Simulation summary

Compound, Space group, Case, Theory, Remark, Result, observed
ordered Cd0.25Mg0.75O, No. 115, "Ga_{Mg} (site 2 of 2), 1 in 12", DFT-PBEsol, -, substitution energy 1.80 eV, -
ScZr3Si4, Imm2, -, DFT-PBE, -, density of states within about 0.2 eV of the Fermi energy 0.448 states/eV per atom, -
MgNa4Te2Cl2, No. 139, "(100) face, 5.9 Å film", DFT-PBE, -, calculated band gap 2.03 eV, -
ordered Zn0.875Cd0.125S0.5Se0.375Te0.125, No. 6, -, Stillinger-Weber (force field), -, mean atomic volume 22.7 Å³/atom, -
Ag3Pd, No. 58, -, PET-MAD-S 1.6 (machine-learned potential), -, mean atomic volume 16.7 Å³/atom, -
HfVN2, P-6m2, "(11-20) surface, 5.9 Å film", DFT (r2SCAN), -, surface energy σ 2.18 J/m^2, -
Fe3Mn2, No. 12, "(001) face, 13.3 Å film", MEAM (force field), -, surface energy σ 2.06 J/m^2, -
Mg2SnSiN4, I-4, "neutral Mg-on-Si antisite, 40-atom cell, from the pure elements", DFT (r2SCAN), doubtful: it includes the strain energy of another functional's geometry, formation enthalpy 5.96 eV, -
NiCoFe2, No. 123, "(110) face, 8.1 Å film", DFT-PBE, "doubtful: the cells may differ in a second way, such as a distortion that only some of them made, so their differences needn't come from the stated change", density of states within about 0.2 eV of the Fermi energy 0.805 states/eV per atom; spin polarization near the Fermi level -58.06 %; largest local magnetic moment (spin contribution) 2.857 μB, -
ordered TaS0.5Se1.5, No. 6, "two-dimensional crystal, 2 layers", DFT (LDA), doubtful, electron work function 5.82 eV, -
MnP-type nickel monosilicide, No. 62, "(001) face, 5.6 Å film", MACE-MPA-0 (machine-learned potential), -, surface energy σ 1.81 J/m^2, -
Ti7C2N5, No. 12, "(001) face, 13.2 Å film", PET-OMat-S (machine-learned potential), -, surface energy σ 2.08 J/m^2, -
Zn2CdS2Se, No. 156, "Al_{Cd}, 1 in 4", DFT-PBEsol, -, substitution energy 0.12 eV, -
Li2Ca, No. 141, -, DFT-PBEsol, -, unit cell dimension a 6.142 Å; length of lattice vector c 8.635 Å; density ρ 1.100 g/cm^3; average nearest-neighbour interatomic distance 3.236 Å; mean interatomic distance between lithium and its 6 nearest neighbouring atoms 3.065 Å, -
SnP3, R-3m, "neutral Sn-on-P antisite, 32-atom cell", DFT (LDA), -, density of states within about 0.4 eV of the Fermi energy 0.220 states/eV per atom, -
LuReNiAl, F-43m, "neutral Ni-on-Lu antisite, 32-atom cell", DFT-PBE, -, density of states within about 0.4 eV of the Fermi energy 0.802 states/eV per atom, -
GaAlS3, C2/m, -, HSE06@PBE, -, calculated lowest direct bandgap 1.844 eV, -
NaNbO3 (sodium niobate), No. 161, -, HSE06@PBE, -, calculated largest spacing between adjacent energy levels near the Fermi level 4.641 eV; calculated ε(lowest unoccupied) − ε(highest occupied) 4.641 eV, "NaNbO3 (Pbcm): optical gap = 3.5 eV (at an unstated temperature, by electron energy-loss spectroscopy, on a polycrystal)"
Hf2TiSnO8, Cm, -, MACE-MPA-0 (machine-learned potential), -, mean atomic volume 13.6 Å³/atom, -
GeBi2Te4, R-3m, "Sb substituting for Ge, 1 in 4", rev-vdW-DF2, -, unit cell dimension a 4.407 Å; length of lattice vector c 41.02 Å; average bond length at the dopant site (6 nearest neighbors) 3.104 Å; lattice volume change on a per-atom basis 1.124 %, -
bcc molybdenum, -, "neutral O_{i}, 54-atom cell, from the pure elements", DFT-PBEsol, doubtful, formation enthalpy -0.12 eV, -
HfTi2N3, P-3m1, -, r²SCAN+SOC, doubtful: it includes the strain energy of another functional's geometry, E_f -1.90 eV atom⁻¹, -
ZnGeN2, P3m1, "(11-20) surface, 9.5 Å film", DFT-PBE, doubtful: it includes the strain energy of another functional's geometry, surface energy σ 1.03 J/m^2, -
Ag2Au, No. 164, "(0001) face, 7.2 Å film", DFT-PBE, -, surface energy σ 0.86 J/m^2, -
ordered Cd0.75Hg0.25Te, No. 215, -, DFT-PBEsol, doubtful, mean atomic volume 34.3 Å³/atom, -
ordered GaSe0.5S0.5, No. 160, "two-dimensional crystal, 1 layer", PBE+rVV10L, doubtful, ionization energy 6.21 eV, -
AlCu2ScO4, No. 164, "neutral V_{O} (next to 3 Al and 1 Cu), 32-atom cell", DFT (r2SCAN), -, mean outward displacement of first-shell atoms from the defect site -0.088 Å; largest host-atom relaxation distance 0.388 Å, -
bcc niobium, -, -, DFT-PBEsol, -, incompressibility 183 GPa, "bulk modulus = 171.8 GPa (bcc, single crystal)"
ordered Cd0.5Hg0.5Se0.5Te0.5, No. 156, "neutral F_{i}, 36-atom cell", DFT-PBE, -, calculated ε(lowest unoccupied) − ε(highest occupied) 0.000 eV, -
ordered Ta0.75Nb0.25C, No. 65, "neutral V_{C} (next to 1 Nb and 5 Ta), 32-atom cell", DFT-PBE, -, mean outward displacement of first-shell atoms from the defect site 0.076 Å; largest host-atom relaxation distance 0.100 Å, -
SnSi2CGe2, P3m1, -, MACE-MPA-0 (machine-learned potential), -, incompressibility 82 GPa, -
Al2PtCo, No. 123, -, DFT-PBEsol, -, density of states within about 0.4 eV of the Fermi energy 0.421 states/eV per atom; spin polarization near the Fermi level 2.69 %; largest local magnetic moment (spin contribution) 0.740 μB, -